DFT results

1. high-temperature LaIr₂Si₂: PBEsol lattice parameter a 4.174 angstrom, lattice parameter c 9.919 angstrom, density ρ 11.14 g/cm³, nearest-neighbor distance averaged over all atoms 2.584 angstrom, shortest nearest-neighbor distance 2.434 angstrom [measured: a = 4.187, c = 9.938 Å (powder XRD)]
2. hexagonal Mo1 N2 Zr1 in P6̄m2: PBEsol lattice parameter a 2.940 angstrom, lattice parameter c 5.826 angstrom